Computed values

Calculations on cubic CaFe₄Au₃O₁₂ in Im-3 with r2SCAN meta-GGA yield a V/N of 10.7 Å³/atom.
Calculations on orthorhombic KH₂AsO₄ with HSE06 hybrid DFT yield a V/N of 13.5 Å³/atom.
Calculations on CuMn2O3 in Immm with r2SCAN meta-GGA yield a V/N of 10.3 Å³/atom.
With r²SCAN+U+rVV10, we obtain for monoclinic Cr(OH)₂F·H₂O in P2₁ a V/N of 8.2 Å³/atom.
Calculations on orthorhombic V₃AsN in Cmcm with DFT (PBE) yield a V/N of 12.0 Å³/atom.
Calculations on hexagonal Zr₅Cu₃ in P6₃/mcm with r2SCAN meta-GGA yield a V/N of 18.8 Å³/atom.
With r²SCAN+rVV10, we obtain for orthorhombic LiAlC in Pnma a V/N of 10.0 Å³/atom.
With DFT (PBE), we obtain for rhombohedral Ni₃Sn₂S₂ in R-3m a V/N of 16.9 Å³/atom. In experiments on it, the volume is 16.19 Å³/atom (diffraction).